First-principles data

rhombohedral BaTiO3 (No. 160), Ni on the Ba site / DFT-HSE06 / E_ZPL (electron capture, initial charge +1) 2.70 eV / E_rel (e⁻ capture at q = +1) 1.49 eV / mean phonon energy of the q → q − 1 electron-capture transition with q = +1 70 meV / Huang–Rhys factor S (lower bound, electron capture, q = +1) 21.3 / classical electron capture barrier ΔEb (initial charge +1) 0.25 eV / peak emission energy Eem for electron capture at charge +1 (if radiative) 1.22 eV
GeTa2O6 (Cc), N on O's site, site 4a at 0.42 0.42 0.08, in the growth that favours it most / r2SCAN with HSE06 band edges / formation energy ΔEf with the Fermi level at the center of the bandgap 1.75 eV
MoTeO6 (No. 148), N on the O site / r2SCAN with HSE06 band edges / no. of unpaired electrons for defect charge +3 0.00 / no. of unpaired electrons for defect charge +2 1 / no. of unpaired electrons for defect charge +1 0.00 / no. of unpaired electrons for defect charge -1 0.00
InSnS2Br (No. 11) / DFT-HSE06 / theoretical monolayer energy gap 2.51 eV
HoOs2Si2 (No. 139), (001)-oriented surface, terminated by a half-occupied layer of Ho over Si / DFT-r2SCAN / work function Φ 2.59 eV
InBF4 (Pnma), (100) surface, ending in F (out of BF) over B (out of BF) and 2 F, from the bulk band edges / DFT-r2SCAN / CBM depth below vacuum 3.10 eV
OsTe2 (No. 58), N on the Te site / r2SCAN with HSE06 band edges (remark: further charges may be stable) / ε(+1/0) − Ev 1.01 eV / Ec − ε(+1/0) 0.11 eV
AgMg2AlSe4 (No. 121) / r2SCAN+rVV10 / heat of formation -1.08 eV/atom
Na3MgHP2O8 (P-1), (001) surface, ending in half a plane of NaH over O, from the bulk band edges / DFT-HSE06 / IP 6.94 eV
HfO2 (No. 29), pair made of a H interstitial defect and a vacant Hf site / PBE0 (remark: v_Hf–H_i(-5) may not be converged; v_Hf(-4) may not be converged; v_Hf can rearrange into a lower defect) / E_bind (positive if bound) for (Vac_Hf-H_i)^-5 formed from Vac_Hf^-4 + H_i^-1 0.17 eV
T2-MgAl2C2 (No. 164), (10-11)-oriented surface, terminated by Al over C, from the bulk band edges / DFT-HSE06 / IP 3.86 eV
WS2 (No. 187), Cl on the S site, site 2h at 1/3 2/3 0.08, in the growth that favours it most / r2SCAN+rVV10 with HSE06 band edges / formation energy ΔEf with the Fermi level at the center of the bandgap 1.29 eV
AgAsSe3F6 (No. 12) / r2SCAN+rVV10 / layer thickness d (between outermost atomic centres) 7.68 angstrom / basal spacing of the crystal 7.64 angstrom / shortest interatomic distance between layers 2.76 angstrom
Ba2TaO5 (Pnma), (001) surface, ending in Ba over O, from the bulk band edges / DFT-r2SCAN / CBM depth below vacuum 3.23 eV
α-BeO, pair made of a vacant O site and Li on the Be site / DFT-HSE06 / E_bind (positive if bound) for (Li_Be-Vac_O)^+1 formed from Li_Be^-1 + Vac_O^+2 1.75 eV / E_bind (positive if bound) for (Li_Be-Vac_O)^0 formed from Li_Be^-1 + Vac_O^+1 1.18 eV / E_bind (positive if bound) for (Li_Be-Vac_O)^-1 formed from Li_Be^-1 + Vac_O^0 0.29 eV
NbO (No. 221) / DFT-r2SCAN / mean atomic volume 12.5 Å^3/atom [experiment: volume 12.44 Å³/atom (diffraction)]
MgTeO4 (No. 13), C on the O site, site 4g at 0.28 0.4 0.07, in equilibrium with the phases into which the crystal would decompose / r2SCAN with HSE06 band edges / formation energy ΔEf with the Fermi level at the center of the bandgap 6.44 eV
KSnO(PO4) (Pna21), Cl on O's site, site 4a at 0.24 0.54 0.68 / DFT-HSE06 (remark: further charges may be stable) / ε(+1/−1) − Ev 4.20 eV / Ec − ε(+1/−1) 0.98 eV
ordered Sr0.5Ca0.5P (No. 189), C on the P site, site 4h at 1/3 2/3 0.31 / r2SCAN+rVV10 with HSE06 band edges / ε(+1/0) − Ev 0.49 eV / Ec − ε(+1/0) 0.64 eV / ε(0/−1) − Ev 0.97 eV / Ec − ε(0/−1) 0.17 eV
CrTi3S6 (R-3), (0001) surface, ending in Cr over 3 S / DFT-r2SCAN / work function Φ 2.98 eV
Ca2BiO2(AsO4) (No. 36), H interstitial defect, in the growth that favours it most / r2SCAN with HSE06 band edges / formation energy ΔEf with the Fermi level at the center of the bandgap 1.13 eV
CdMn2Cl6 (No. 12) / DFT-HSE06 / theoretical monolayer energy gap 4.94 eV
rock-salt ThC (Fm-3m), (100) surface, ending in ThC over ThC / DFT-r2SCAN / outward shift δz of outer Th atoms with respect to mid-slab -0.05 angstrom / outward shift δz of outer C atoms with respect to mid-slab -0.19 angstrom
Sr2InAlS5 (No. 36), (100)-oriented surface, terminated by Sr2InAlS5 over Sr2InAlS5, from the bulk band edges / DFT-HSE06 / CBM depth below vacuum 2.91 eV